At the HSE06 hybrid DFT level, CdAlSbTe in Pca21 shows a theoretical E_g of 1.84 eV.

According to DD-r²SCANH with spin-orbit coupling, orthorhombic Cd2O3Sr in #71 has a theoretical E_g of 2.00 eV.

At the r²SCAN+rVV10 level, orthorhombic NaS2Tl in #33 shows a theoretical E_g of 1.52 eV.

According to HSE06 with spin-orbit coupling, cubic CuIn5S8 in #216 has a theoretical E_g of 1.15 eV. Measurements on CuIn5S8 (alloy, Fd-3m) find a band gap of 1.5 eV (optical gap).